Calculated properties

crystal	symmetry	system	theory	volume [Å³ per atom]	experiment
KBOS	P-6, No. 174	-	LDA	21.6	-
CrOCl	Pmmn, No. 59	-	r²SCAN+U+rVV10	15.8	-
SrGe2As2	R-3m, No. 166	-	vdW-DF3-opt2	24.1	-
Mo3Si4	I4/mmm	-	PBEsol	13.6	-
Ca3Ti2ON4	Immm	no spin	r²SCAN+rVV10	13.6	-
Ra3Al2Ge2	Immm, No. 71	-	r2SCAN	34.4	-
Pt3Bi2	P-6m2, No. 187	-	r²SCAN+rVV10	21.1	-
Sr2Ca4In3N3	Cmcm, No. 63	-	r²SCAN+rVV10	23.2	-
TaSeS	P63mc, No. 186	-	r2SCAN	21.6	-
CaSmCuCoO6	R3, No. 146	-	r2SCAN	10.6	-
RbAuF2	R-3m, No. 166	-	r2SCAN	25.8	-
Z phase (CrNbN)	-	-	r²SCAN+rVV10	11.2	volume 11.36 Å³/atom (diffraction)